Relaxed structures from a DFT study of Pd on Ge's site in GeO2 (P3121)

They can include metastable forms and reference structures, such as a clean host or a free molecule. Learned potentials proposed many of the starting structures, and made any amorphous part.

A periodic cell (Ge23O48Pd, charge -2), relaxed in r2SCAN with forces of up to 0.21 eV/Å left:
72
Lattice="-4.9875 -8.6387 0 -9.9751 0 0 0 0 -11.3487" pbc="T T T"
Ge -3.677 -6.04 -11.196
Ge -10.758 -2.081 -11.128
O -4.344 -4.386 -11.001
O -9.187 -4.818 -10.739
O -1.005 -0.435 -10.394
O -8.557 -7.497 -10.134
O -11.298 -3.274 -9.952
O -6.171 -2.467 -10.044
O -4.172 -6.711 -9.678
Ge -5.322 -3.952 -9.597
Ge -7.44 -8.615 -9.411
Pd -13.973 -8.631 -9.316
Ge -10.256 -4.581 -9.345
O -11.387 -5.866 -9.018
O -6.491 -5.167 -8.996
O -9.039 -1.942 -9.026
O -3.414 -1.369 -8.978
O -12.279 -8.476 -8.2
O -4.293 -3.821 -8.145
O -6.77 -7.931 -7.963
O -9.303 -4.343 -7.867
Ge -11.456 -7.04 -7.685
Ge -6.244 -6.276 -7.635
Ge -8.65 -2.706 -7.531
Ge -3.514 -2.377 -7.535
O -9.738 -7.234 -7.148
O -6.93 -2.834 -7.082
O -4.66 -6.61 -6.981
O -1.932 -2.78 -6.89
O -7.273 -5.808 -6.282
O -4.475 -1.613 -6.261
O -12.017 -6.162 -6.219
O -9.352 -2.037 -6.035
Ge -8.896 -6.362 -5.858
Ge -6.144 -1.945 -5.784
Ge -3.678 -6.164 -5.611
Ge -11.012 -2.173 -5.474
O -6.913 -0.414 -5.383
O -9.571 -4.908 -5.133
O -4.093 -4.53 -5.096
O -1.567 -0.52 -5.14
O -8.759 -7.436 -4.447
O -13.869 -7.328 -4.286
O -6.194 -2.854 -4.258
O -11.275 -3.148 -4.028
Ge -7.635 -8.625 -3.852
Ge -7.792 -0.028 -3.893
Ge -5.102 -4.117 -3.7
Ge -10.315 -4.59 -3.557
O -6.115 -5.502 -3.305
O -3.591 -1.36 -3.296
O -8.823 -1.348 -3.296
O -11.341 -5.851 -2.971
O -11.596 -8.421 -2.644
O -6.696 -8.124 -2.437
O -9.04 -4.062 -2.41
O -4.058 -3.838 -2.315
Ge -8.442 -2.462 -1.967
Ge -5.984 -6.598 -1.93
Ge -3.393 -2.282 -1.8
Ge -11.219 -7.084 -1.512
O -6.742 -2.517 -1.481
O -9.431 -6.949 -1.427
O -4.375 -6.871 -1.301
O -1.73 -2.391 -1.25
O -6.893 -5.932 -0.566
O -9.156 -1.887 -0.451
O -4.263 -1.482 -0.513
O -11.994 -5.885 -0.422
Ge -6.02 -1.479 -0.185
O -11.478 -8.436 -0.101
Ge -8.539 -6.297 -0.077

A periodic cell (Ge23O48Pd), relaxed in r2SCAN with forces of up to 0.14 eV/Å left:
72
Lattice="-4.9875 -8.6387 0 -9.9751 0 0 0 0 -11.3487" pbc="T T T"
Ge -11.006 -2.007 -11.25
O -6.678 -0.165 -11.044
O -4.212 -4.68 -10.886
O -9.158 -4.696 -10.796
O -1.612 -0.418 -10.778
O -8.761 -7.354 -10.027
O -13.57 -7.219 -9.954
O -6.187 -2.85 -9.995
O -11.283 -3.135 -9.921
Pd -8.052 -0.41 -9.674
Ge -5.247 -4.272 -9.517
Ge -2.741 -0.021 -9.478
Ge -10.247 -4.481 -9.416
O -11.305 -5.852 -9.116
O -6.339 -5.568 -9.023
O -3.775 -1.36 -9.01
O -8.979 -1.782 -8.802
O -11.964 -8.574 -8.097
O -6.778 -8.227 -8.065
O -4.255 -3.957 -8.082
O -9.336 -4.263 -7.902
Ge -11.306 -6.952 -7.727
Ge -6.227 -6.623 -7.601
Ge -3.641 -2.389 -7.58
Ge -8.701 -2.714 -7.318
O -9.64 -7.129 -7.105
O -4.585 -6.889 -7.055
O -1.98 -2.596 -7.032
O -6.993 -2.849 -6.933
O -12.018 -6.101 -6.336
O -7.158 -5.97 -6.264
O -4.506 -1.669 -6.22
O -9.464 -1.827 -6.003
Ge -8.83 -6.262 -5.789
Ge -3.678 -6.215 -5.711
Ge -6.149 -1.952 -5.663
Ge -1.206 -1.894 -5.609
O -9.315 -4.642 -5.239
O -4.23 -4.619 -5.199
O -6.84 -0.386 -5.246
O -1.762 -0.28 -5.204
O -8.868 -7.251 -4.312
O -13.781 -7.25 -4.278
O -11.354 -2.934 -4.19
O -6.229 -2.9 -4.176
Ge -12.737 -8.579 -3.795
Ge -7.759 -8.514 -3.805
Ge -10.224 -4.224 -3.776
Ge -5.172 -4.24 -3.748
O -11.215 -5.611 -3.366
O -6.204 -5.582 -3.276
O -3.722 -1.277 -3.317
O -8.803 -1.21 -3.17
O -11.628 -8.221 -2.467
O -6.736 -8.183 -2.404
O -9.189 -3.858 -2.382
O -4.119 -3.885 -2.376
Ge -11.015 -6.651 -1.959
Ge -6.02 -6.659 -1.893
Ge -3.471 -2.313 -1.913
Ge -8.519 -2.32 -1.83
O -9.342 -6.88 -1.46
O -4.352 -6.943 -1.413
O -6.836 -2.564 -1.396
O -1.806 -2.568 -1.385
O -11.841 -5.852 -0.621
O -6.853 -5.989 -0.484
O -4.299 -1.585 -0.523
O -9.29 -1.71 -0.317
Ge -13.459 -6.212 -0.042
Ge -8.533 -6.238 -0.027
Ge -5.981 -1.777 -0.048

A periodic cell (Ge23O48Pd, atomic moments summing to 1.8 μB), relaxed in r2SCAN with forces of up to 0.11 eV/Å left:
72
Lattice="-4.9875 -8.6387 0 -9.9751 0 0 0 0 -11.3487" pbc="T T T"
Ge -11.076 -1.96 -11.328
O -6.543 -0.187 -11.026
O -9.289 -4.718 -10.867
O -1.72 -0.379 -10.871
O -4.26 -4.74 -10.842
O -14.015 -7.6 -10.225
O -8.773 -7.316 -9.967
O -6.262 -2.872 -10.001
O -11.326 -3.026 -9.937
Ge -7.711 -8.626 -9.471
Ge -10.293 -4.371 -9.457
Ge -5.288 -4.263 -9.49
Pd -7.66 -0.143 -9.463
O -6.347 -5.581 -8.988
O -3.752 -1.334 -9.001
O -11.304 -5.725 -8.945
O -9.089 -0.989 -8.516
O -9.249 -3.924 -8.103
O -4.291 -3.914 -8.073
O -11.391 -8.485 -8.027
O -6.755 -8.222 -8.048
Ge -11.018 -6.805 -7.565
Ge -6.104 -6.652 -7.6
Ge -3.618 -2.367 -7.581
Ge -8.701 -2.381 -7.461
O -4.406 -6.861 -7.173
O -9.324 -6.875 -7.108
O -6.991 -2.63 -7.104
O -1.961 -2.632 -7.044
O -11.875 -6.145 -6.166
O -6.878 -5.984 -6.152
O -4.467 -1.659 -6.201
O -9.447 -1.869 -5.95
Ge -13.574 -6.267 -5.718
Ge -8.557 -6.209 -5.666
Ge -6.137 -1.93 -5.721
Ge -1.187 -1.981 -5.594
O -9.242 -4.668 -5.168
O -4.181 -4.684 -5.21
O -6.819 -0.392 -5.21
O -1.763 -0.375 -5.178
O -13.843 -7.34 -4.339
O -8.802 -7.29 -4.29
O -6.275 -2.991 -4.318
O -11.371 -3.052 -4.208
Ge -7.769 -8.62 -3.791
Ge -5.226 -4.316 -3.831
Ge -7.81 -0.011 -3.797
Ge -10.241 -4.328 -3.747
O -6.323 -5.608 -3.351
O -11.282 -5.66 -3.273
O -3.783 -1.35 -3.329
O -8.859 -1.303 -3.219
O -11.755 -8.281 -2.421
O -6.776 -8.242 -2.386
O -9.191 -3.961 -2.371
O -4.225 -3.963 -2.416
Ge -11.13 -6.73 -1.878
Ge -6.138 -6.663 -1.948
Ge -8.58 -2.391 -1.856
Ge -3.53 -2.42 -1.948
O -4.445 -6.855 -1.536
O -9.451 -6.977 -1.408
O -6.877 -2.563 -1.437
O -1.859 -2.632 -1.431
O -11.961 -6.025 -0.486
O -6.955 -5.985 -0.532
O -4.314 -1.722 -0.526
O -9.364 -1.791 -0.384
Ge -6.003 -1.842 -0.08
Ge -8.618 -6.264 -0.024
Ge -3.669 -6.315 -0.041

A periodic cell (Ge23O48Pd, charge +2), relaxed in r2SCAN with forces of up to 0.62 eV/Å left:
72
Lattice="-4.9875 -8.6387 0 -9.9751 0 0 0 0 -11.3487" pbc="T T T"
Ge -8.65 -6.233 -11.328
Ge -11.079 -1.962 -11.29
O -6.618 -0.209 -11.081
O -9.291 -4.67 -10.851
O -4.16 -4.462 -10.852
O -1.68 -0.367 -10.824
O -11.417 -3.086 -9.961
O -6.311 -2.865 -9.981
O -8.77 -7.29 -9.924
Ge -10.342 -4.384 -9.467
Ge -5.274 -4.218 -9.496
Pd -12.328 -8.591 -9.406
Ge -7.687 -8.587 -9.434
O -6.215 -5.634 -9.053
O -11.272 -5.809 -8.989
O -3.758 -1.279 -8.984
O -9.068 -0.322 -9.043
O -9.325 -1.662 -8.861
O -4.297 -3.892 -8.069
O -6.676 -8.194 -8.039
O -9.35 -4.107 -8.007
O -11.333 -8.387 -7.869
Ge -6.025 -6.621 -7.588
Ge -3.608 -2.346 -7.593
Ge -10.908 -6.666 -7.485
Ge -8.73 -2.616 -7.34
O -4.326 -6.839 -7.15
O -7.004 -2.654 -7.065
O -1.946 -2.607 -7.067
O -9.229 -6.862 -7.041
O -4.457 -1.671 -6.197
O -11.81 -6.005 -6.134
O -6.775 -5.907 -6.145
O -9.463 -1.728 -6.03
Ge -13.496 -6.25 -5.691
Ge -6.109 -1.943 -5.687
Ge -8.446 -6.147 -5.631
Ge -1.2 -1.922 -5.624
O -9.11 -4.565 -5.204
O -6.791 -0.406 -5.189
O -1.781 -0.323 -5.198
O -4.098 -4.674 -5.121
O -13.777 -7.305 -4.302
O -8.729 -7.199 -4.233
O -11.334 -3.003 -4.239
O -6.195 -2.983 -4.246
Ge -7.78 -8.612 -3.806
Ge -5.232 -4.377 -3.827
Ge -10.202 -4.289 -3.825
Ge -7.788 -0.023 -3.781
O -11.193 -5.694 -3.453
O -3.796 -1.374 -3.373
O -6.332 -5.627 -3.301
O -8.844 -1.32 -3.239
O -11.753 -8.25 -2.399
O -6.803 -8.308 -2.358
O -9.245 -3.976 -2.374
O -4.152 -4.031 -2.289
Ge -11.074 -6.68 -1.998
Ge -6.233 -6.718 -1.902
Ge -8.622 -2.412 -1.868
Ge -3.531 -2.305 -1.917
O -6.913 -2.622 -1.457
O -4.528 -6.791 -1.417
O -1.902 -2.631 -1.389
O -9.481 -6.986 -1.345
Ge -3.7 -5.338 -0.915
O -11.99 -5.748 -0.773
O -7 -5.954 -0.521
O -4.398 -1.653 -0.547
O -9.387 -1.778 -0.404
Ge -6.076 -1.902 -0.096

A periodic cell (Ge23O48Pd, charge +4, atomic moments summing to 1.8 μB), relaxed in r2SCAN with forces of up to 0.21 eV/Å left:
72
Lattice="-4.9875 -8.6387 0 -9.9751 0 0 0 0 -11.3487" pbc="T T T"
Ge -8.616 -6.246 -11.33
Ge -11.035 -1.998 -11.294
O -6.403 -0.222 -11.174
O -9.256 -4.68 -10.848
O -4.139 -4.503 -10.842
O -1.732 -0.42 -10.828
O -6.286 -2.878 -9.955
O -8.82 -7.318 -9.935
O -11.196 -2.963 -9.819
O -14.107 -8.018 -9.73
Pd -12.142 -8.357 -9.612
Ge -5.266 -4.267 -9.494
Ge -2.792 -0.006 -9.45
Ge -10.254 -4.394 -9.437
O -9.783 -0.34 -9.317
O -6.217 -5.692 -9.092
O -11.258 -5.82 -9.009
O -3.857 -1.31 -8.97
O -6.731 -8.228 -8.067
O -4.315 -3.953 -8.054
O -9.26 -4.27 -7.971
O -11.712 -8.264 -7.85
Ge -6.066 -6.646 -7.61
Ge -3.675 -2.388 -7.577
Ge -11.001 -6.607 -7.441
O -4.388 -6.891 -7.122
O -2.01 -2.637 -7.081
O -9.374 -7.015 -6.967
O -6.988 -2.939 -6.772
Ge -8.684 -3.311 -6.643
O -6.877 -5.934 -6.205
O -9.507 -1.851 -6.158
O -4.494 -1.654 -6.199
O -11.9 -5.898 -6.135
Ge -3.606 -6.221 -5.682
Ge -1.239 -1.911 -5.684
Ge -8.481 -6.317 -5.63
Ge -6.082 -1.986 -5.562
O -9.089 -4.583 -5.276
O -6.797 -0.416 -5.202
O -1.775 -0.309 -5.214
O -4.202 -4.651 -5.134
O -13.757 -7.265 -4.273
O -11.337 -2.996 -4.279
O -8.712 -7.231 -4.161
O -6.139 -2.925 -4.054
Ge -12.766 -8.637 -3.79
Ge -5.244 -4.394 -3.756
Ge -10.219 -4.242 -3.793
Ge -2.74 -0.014 -3.769
O -11.093 -5.724 -3.505
O -3.727 -1.433 -3.367
O -6.328 -5.674 -3.284
O -8.81 -1.325 -3.268
O -11.714 -8.253 -2.412
O -9.18 -3.957 -2.417
O -6.756 -8.355 -2.327
O -4.099 -4.088 -2.262
Ge -11.018 -6.682 -2.015
Ge -6.203 -6.754 -1.878
Ge -8.585 -2.383 -1.877
Ge -3.463 -2.363 -1.914
O -9.427 -6.981 -1.366
O -4.497 -6.832 -1.404
O -6.894 -2.657 -1.45
O -1.846 -2.731 -1.357
Ge -3.674 -5.372 -0.914
O -11.957 -5.787 -0.787
O -6.954 -5.998 -0.483
O -4.328 -1.738 -0.529
O -9.353 -1.736 -0.414
Ge -6.005 -2.008 -0.106

A periodic cell (Ge23O48Pd, charge -4), relaxed in r2SCAN with forces of up to 0.38 eV/Å left:
72
Lattice="-4.9875 -8.6387 0 -9.9751 0 0 0 0 -11.3487" pbc="T T T"
Ge -10.903 -1.899 -11.314
Ge -13.614 -6.408 -11.055
O -1.625 -0.322 -10.931
O -9.331 -4.706 -10.849
O -4.271 -4.738 -10.836
O -6.272 -2.769 -10.181
O -8.661 -7.262 -9.981
O -11.242 -2.946 -9.95
O -13.943 -7.455 -9.735
Ge -5.312 -4.11 -9.57
Ge -7.607 -8.585 -9.517
Ge -10.336 -4.373 -9.41
O -11.535 -5.535 -8.957
O -6.403 -5.401 -8.99
O -8.769 -1.653 -8.986
O -3.592 -1.311 -9.034
Pd -12.551 -8.595 -8.633
O -6.666 -8.129 -8.111
O -4.371 -3.775 -8.118
O -9.332 -4.2 -7.978
Ge -11.412 -6.879 -7.71
O -6.154 -1.057 -7.72
Ge -6.158 -6.508 -7.631
Ge -8.603 -2.618 -7.563
Ge -3.659 -2.265 -7.548
O -9.658 -6.973 -7.196
O -4.534 -6.726 -7.032
O -2.007 -2.682 -7.048
O -7.163 -3.183 -6.695
O -7.111 -6.072 -6.214
O -11.965 -6.014 -6.16
O -9.473 -1.912 -6.14
Ge -6.203 -1.778 -6.053
O -4.373 -1.762 -6.028
Ge -8.82 -6.293 -5.827
Ge -3.649 -6.138 -5.625
Ge -11.112 -2.139 -5.607
O -7.003 -0.302 -5.377
O -4.268 -4.553 -5.2
O -9.4 -4.808 -5.09
O -1.655 -0.504 -5.148
O -8.834 -7.4 -4.428
O -6.206 -2.626 -4.319
O -13.894 -7.231 -4.242
O -11.378 -3.192 -4.192
Ge -12.855 -8.635 -3.905
Ge -7.677 -8.571 -3.848
Ge -5.264 -4.002 -3.841
Ge -10.346 -4.541 -3.613
O -6.226 -5.394 -3.276
O -8.933 -1.301 -3.334
O -3.667 -1.233 -3.202
O -11.286 -5.853 -2.975
O -11.727 -8.436 -2.584
O -6.675 -8.039 -2.498
O -4.135 -3.857 -2.469
O -9.159 -3.976 -2.398
Ge -8.529 -2.381 -1.993
Ge -6.008 -6.508 -1.921
Ge -3.427 -2.366 -1.881
Ge -11.187 -7.121 -1.53
O -6.837 -2.538 -1.525
O -9.406 -6.988 -1.395
O -1.748 -2.575 -1.401
O -4.451 -6.934 -1.255
O -6.958 -5.858 -0.564
O -4.271 -1.763 -0.472
O -9.258 -1.703 -0.525
O -12.015 -6.038 -0.397
Ge -6.031 -1.625 -0.192
O -11.357 -8.559 -0.081
Ge -8.599 -6.207 -0.045

A periodic cell (Ge23O48Pd, charge -3, atomic moments summing to 0.9 μB), relaxed in r2SCAN with forces of up to 0.18 eV/Å left:
72
Lattice="-4.9875 -8.6387 0 -9.9751 0 0 0 0 -11.3487" pbc="T T T"
Ge -10.905 -1.893 -11.326
Ge -13.588 -6.402 -11.064
O -9.323 -4.722 -10.861
O -1.616 -0.319 -10.914
O -4.257 -4.745 -10.83
O -6.258 -2.757 -10.162
O -8.675 -7.275 -9.968
O -11.231 -2.936 -9.95
O -13.854 -7.419 -9.693
Ge -5.311 -4.121 -9.573
Ge -7.614 -8.596 -9.509
Ge -10.336 -4.376 -9.446
O -11.549 -5.521 -8.967
O -6.397 -5.413 -8.998
O -8.823 -1.576 -8.974
O -3.603 -1.316 -9.006
Pd -12.531 -8.604 -8.653
O -6.675 -8.136 -8.101
O -4.368 -3.795 -8.112
O -9.343 -4.181 -8.003
O -6.214 -0.991 -7.777
Ge -11.425 -6.806 -7.692
Ge -6.176 -6.512 -7.63
Ge -8.678 -2.591 -7.573
Ge -3.608 -2.313 -7.55
O -9.687 -6.973 -7.182
O -4.555 -6.747 -7.019
O -1.98 -2.715 -7.007
O -7.125 -3.074 -6.846
O -12.003 -5.991 -6.162
O -7.136 -6.027 -6.234
O -9.468 -1.915 -6.113
O -4.396 -1.71 -6.097
Ge -6.196 -1.78 -6.002
Ge -8.829 -6.293 -5.814
Ge -3.686 -6.133 -5.616
Ge -11.109 -2.136 -5.561
O -6.998 -0.298 -5.395
O -4.293 -4.543 -5.203
O -9.422 -4.803 -5.103
O -1.661 -0.499 -5.145
O -8.835 -7.405 -4.428
O -6.234 -2.667 -4.346
O -13.884 -7.233 -4.236
O -11.377 -3.191 -4.159
Ge -12.845 -8.633 -3.902
Ge -7.679 -8.571 -3.833
Ge -5.273 -4.023 -3.82
Ge -10.339 -4.546 -3.6
O -6.22 -5.42 -3.263
O -8.914 -1.307 -3.344
O -3.671 -1.248 -3.219
O -11.269 -5.873 -2.983
O -11.698 -8.451 -2.597
O -6.67 -8.058 -2.484
O -4.141 -3.86 -2.462
O -9.142 -3.983 -2.401
Ge -8.524 -2.385 -1.993
Ge -6.003 -6.531 -1.9
Ge -3.425 -2.366 -1.885
Ge -11.169 -7.135 -1.537
O -6.829 -2.551 -1.532
O -9.39 -7.019 -1.393
O -1.747 -2.576 -1.405
O -4.445 -6.964 -1.23
O -6.947 -5.875 -0.544
O -4.264 -1.763 -0.472
O -9.253 -1.709 -0.524
O -11.991 -6.045 -0.403
Ge -6.023 -1.638 -0.203
O -11.372 -8.576 -0.078
Ge -8.59 -6.232 -0.042

A periodic cell (Ge23O48Pd, charge -1, atomic moments summing to 0.9 μB), relaxed in r2SCAN with forces of up to 0.18 eV/Å left:
72
Lattice="-4.9875 -8.6387 0 -9.9751 0 0 0 0 -11.3487" pbc="T T T"
Ge -13.581 -6.327 -11.245
Ge -10.934 -1.981 -11.23
O -6.382 -0.13 -11.067
O -9.241 -4.722 -10.795
O -4.267 -4.723 -10.837
O -1.6 -0.397 -10.82
O -6.219 -2.803 -10.06
O -13.855 -7.451 -9.956
O -8.714 -7.34 -10.003
O -11.308 -3.112 -9.933
Pd -7.81 -0.565 -9.749
Ge -5.301 -4.221 -9.505
Ge -2.679 -0.004 -9.476
Ge -10.296 -4.463 -9.392
O -11.364 -5.8 -9.011
O -6.392 -5.51 -8.982
O -3.699 -1.358 -9.019
O -9.277 -1.302 -8.685
O -11.692 -8.613 -8.126
O -4.323 -3.889 -8.066
O -6.795 -8.183 -8.026
O -9.33 -4.073 -7.965
Ge -11.223 -6.992 -7.691
Ge -6.198 -6.59 -7.588
Ge -3.639 -2.35 -7.565
Ge -8.786 -2.449 -7.468
O -9.522 -7.015 -7.137
O -4.54 -6.845 -7.086
O -7.068 -2.706 -7.078
O -2.005 -2.624 -6.969
O -11.951 -6.201 -6.255
O -7.077 -5.951 -6.197
O -4.536 -1.618 -6.234
O -9.457 -1.895 -5.923
Ge -8.763 -6.237 -5.756
Ge -6.205 -1.922 -5.755
Ge -3.638 -6.242 -5.708
Ge -1.19 -1.951 -5.55
O -9.357 -4.684 -5.173
O -4.173 -4.632 -5.221
O -6.882 -0.383 -5.232
O -1.731 -0.322 -5.168
O -13.833 -7.276 -4.281
O -8.856 -7.279 -4.318
O -6.237 -2.929 -4.297
O -11.365 -2.993 -4.132
Ge -12.788 -8.602 -3.786
Ge -7.744 -8.526 -3.796
Ge -5.152 -4.223 -3.804
Ge -10.236 -4.288 -3.696
O -6.208 -5.534 -3.292
O -3.677 -1.304 -3.302
O -11.273 -5.612 -3.209
O -8.842 -1.239 -3.147
O -11.685 -8.255 -2.455
O -6.751 -8.141 -2.394
O -9.123 -3.909 -2.365
O -4.068 -3.91 -2.442
Ge -6.039 -6.607 -1.902
Ge -3.342 -2.385 -1.948
Ge -11.119 -6.711 -1.827
Ge -8.476 -2.357 -1.829
O -6.763 -2.539 -1.472
O -9.414 -6.916 -1.42
O -4.385 -6.892 -1.413
O -1.672 -2.57 -1.404
O -11.94 -5.961 -0.469
O -6.914 -5.933 -0.519
O -4.154 -1.741 -0.52
O -9.199 -1.772 -0.285
Ge -5.865 -1.754 -0.137
Ge -8.572 -6.244 -0.022

A periodic cell (Ge23O48Pd, charge +1, atomic moments summing to 0.9 μB), relaxed in r2SCAN with forces of up to 0.13 eV/Å left:
72
Lattice="-4.9875 -8.6387 0 -9.9751 0 0 0 0 -11.3487" pbc="T T T"
Ge -11.001 -1.969 -11.29
O -6.668 -0.3 -11.064
O -9.185 -4.702 -10.822
O -4.222 -4.712 -10.835
O -1.61 -0.388 -10.79
O -8.791 -7.369 -10.024
O -6.216 -2.9 -9.985
O -13.471 -7.199 -9.893
O -11.279 -3.078 -9.942
Pd -7.916 -0.34 -9.629
Ge -10.266 -4.436 -9.454
Ge -5.271 -4.312 -9.461
Ge -2.752 -0.029 -9.484
O -11.325 -5.79 -9.076
O -6.337 -5.631 -9.004
O -3.786 -1.379 -9.032
O -8.971 -1.632 -8.84
O -11.874 -8.5 -8.074
O -4.273 -3.963 -8.051
O -6.804 -8.258 -8.049
O -9.325 -4.154 -7.971
Ge -11.251 -6.844 -7.665
Ge -6.228 -6.67 -7.564
Ge -3.641 -2.386 -7.586
Ge -8.695 -2.636 -7.345
O -9.587 -7.049 -7.1
O -4.568 -6.919 -7.051
O -6.989 -2.77 -6.986
O -1.981 -2.603 -7.042
O -12.017 -6.081 -6.274
O -7.118 -5.961 -6.226
O -4.5 -1.651 -6.231
O -9.485 -1.743 -6.064
Ge -8.788 -6.234 -5.74
Ge -3.695 -6.225 -5.689
Ge -6.134 -1.944 -5.663
Ge -1.22 -1.872 -5.628
O -6.836 -0.38 -5.258
O -9.324 -4.62 -5.242
O -4.255 -4.63 -5.199
O -1.786 -0.263 -5.216
O -13.787 -7.255 -4.255
O -8.886 -7.245 -4.287
O -11.344 -2.905 -4.202
O -6.252 -2.922 -4.201
Ge -12.738 -8.592 -3.803
Ge -7.781 -8.527 -3.808
Ge -10.239 -4.211 -3.776
Ge -5.195 -4.257 -3.747
O -11.256 -5.574 -3.335
O -6.22 -5.6 -3.265
O -3.741 -1.299 -3.337
O -8.788 -1.242 -3.197
O -11.633 -8.231 -2.469
O -6.767 -8.21 -2.397
O -9.19 -3.881 -2.388
O -4.129 -3.914 -2.376
Ge -11.016 -6.66 -1.974
Ge -3.446 -2.345 -1.953
Ge -6.067 -6.683 -1.886
Ge -8.52 -2.343 -1.85
O -9.352 -6.892 -1.462
O -4.407 -7.012 -1.367
O -6.829 -2.62 -1.433
O -1.781 -2.574 -1.419
O -11.853 -5.955 -0.575
O -6.872 -5.999 -0.47
O -4.268 -1.658 -0.529
O -9.277 -1.712 -0.343
Ge -13.505 -6.218 -0.068
Ge -5.937 -1.919 -0.085
Ge -8.554 -6.253 -0.022

A periodic cell (Ge23O48Pd, charge +1, atomic moments summing to 2.7 μB), relaxed in r2SCAN:
72
Lattice="-4.9875 -8.6387 0 -9.9751 0 0 0 0 -11.3487" pbc="T T T"
Ge -11.107 -1.978 -11.337
O -7.061 -0.429 -11.127
O -9.202 -4.693 -10.865
O -4.235 -4.532 -10.929
O -1.704 -0.392 -10.829
O -8.798 -7.327 -9.97
O -13.503 -6.921 -9.887
O -11.249 -3.022 -9.912
O -6.27 -2.921 -9.933
Ge -10.219 -4.375 -9.461
Ge -5.23 -4.275 -9.478
Pd -7.921 -0.009 -9.464
Ge -2.757 -0.002 -9.463
O -11.251 -5.734 -9.002
O -6.243 -5.643 -9.031
O -8.56 -1.715 -9.031
O -3.808 -1.322 -8.967
O -6.708 -8.251 -8.085
O -4.223 -3.954 -8.069
O -9.228 -4.113 -8.01
O -12.032 -8.231 -7.807
Ge -6.117 -6.668 -7.591
Ge -3.601 -2.385 -7.569
Ge -11.157 -6.673 -7.514
Ge -8.546 -2.596 -7.443
O -4.458 -6.909 -7.06
O -1.919 -2.605 -7.105
O -9.505 -7.04 -7.041
O -6.874 -2.754 -6.97
O -6.986 -5.977 -6.227
O -11.965 -5.899 -6.16
O -9.416 -1.69 -6.217
O -4.41 -1.695 -6.157
Ge -8.633 -6.277 -5.696
Ge -1.121 -1.906 -5.697
Ge -3.651 -6.217 -5.649
Ge -6.061 -1.946 -5.613
O -9.243 -4.681 -5.25
O -4.293 -4.657 -5.162
O -6.723 -0.37 -5.188
O -1.729 -0.334 -5.203
O -13.772 -7.304 -4.266
O -8.767 -7.295 -4.262
O -11.285 -2.966 -4.298
O -6.285 -2.95 -4.181
Ge -10.263 -4.323 -3.853
Ge -7.725 -8.635 -3.789
Ge -7.742 -0.002 -3.789
Ge -5.275 -4.318 -3.735
O -11.264 -5.698 -3.408
O -6.285 -5.682 -3.282
O -8.784 -1.337 -3.31
O -3.784 -1.333 -3.321
O -11.705 -8.273 -2.394
O -6.712 -8.306 -2.376
O -9.284 -3.986 -2.423
O -4.255 -3.954 -2.339
Ge -11.038 -6.699 -1.975
Ge -6.094 -6.737 -1.879
Ge -8.639 -2.43 -1.931
Ge -3.648 -2.358 -1.892
O -9.387 -6.954 -1.431
O -4.416 -6.959 -1.354
O -6.976 -2.753 -1.428
O -2 -2.651 -1.362
O -11.846 -5.891 -0.616
O -6.9 -6.04 -0.475
O -9.445 -1.748 -0.515
O -4.521 -1.603 -0.542
Ge -3.541 -6.048 -0.134
Ge -6.171 -1.98 -0.071
Ge -8.583 -6.263 -0.017

A periodic cell (Ge23O48Pd, charge +3, atomic moments summing to 2.6 μB), relaxed in r2SCAN with forces of up to 0.23 eV/Å left:
72
Lattice="-4.9875 -8.6387 0 -9.9751 0 0 0 0 -11.3487" pbc="T T T"
Ge -11.054 -1.985 -11.295
O -6.346 -0.322 -11.262
O -9.397 -4.71 -10.865
O -4.163 -4.611 -10.794
O -1.775 -0.423 -10.848
O -8.902 -7.363 -9.98
O -6.33 -2.911 -10.03
O -11.337 -3.003 -9.876
Ge -7.752 -8.607 -9.465
O -13.287 -8.29 -9.547
Ge -5.334 -4.28 -9.512
Ge -10.344 -4.383 -9.415
Pd -6.149 -0.067 -9.423
O -8.933 -0.589 -9.073
O -6.301 -5.671 -9.049
O -11.31 -5.778 -8.903
O -4.015 -1.143 -8.936
O -6.755 -8.226 -8.061
O -9.175 -4.021 -8.139
O -4.393 -3.878 -8.081
O -11.379 -8.376 -7.6
Ge -6.059 -6.666 -7.608
Ge -3.773 -2.321 -7.592
Ge -11.045 -6.638 -7.371
O -4.369 -6.86 -7.157
O -2.079 -2.531 -7.168
O -9.311 -6.728 -7.056
O -7.013 -2.879 -6.75
Ge -8.716 -3.225 -6.683
O -9.569 -1.8 -6.152
O -4.516 -1.635 -6.154
O -6.797 -5.959 -6.144
O -11.927 -5.876 -6.074
Ge -3.637 -6.219 -5.68
Ge -1.308 -1.88 -5.73
Ge -8.444 -6.24 -5.633
Ge -6.122 -1.936 -5.527
O -9.096 -4.512 -5.301
O -1.825 -0.287 -5.217
O -4.248 -4.652 -5.136
O -6.849 -0.399 -5.124
O -11.43 -3.013 -4.363
O -13.885 -7.282 -4.297
O -8.766 -7.208 -4.209
O -6.152 -2.912 -4.046
Ge -12.873 -8.624 -3.765
Ge -7.788 -8.625 -3.782
Ge -5.278 -4.391 -3.752
Ge -10.289 -4.23 -3.848
O -11.145 -5.717 -3.537
O -3.774 -1.408 -3.361
O -6.407 -5.624 -3.254
O -8.903 -1.327 -3.248
O -9.264 -3.968 -2.46
O -11.835 -8.212 -2.405
O -6.815 -8.322 -2.346
O -4.091 -4.119 -2.291
Ge -11.081 -6.676 -2.042
Ge -3.443 -2.393 -1.95
Ge -6.272 -6.729 -1.868
Ge -8.645 -2.416 -1.884
O -6.956 -2.777 -1.51
O -9.474 -6.975 -1.42
O -4.561 -6.831 -1.427
O -1.795 -2.659 -1.439
Ge -3.706 -5.405 -0.903
O -11.975 -5.728 -0.825
O -7.033 -6.012 -0.456
O -4.322 -1.938 -0.525
O -9.361 -1.79 -0.393
Ge -6.053 -2.052 -0.209
Ge -8.717 -6.245 -0.005
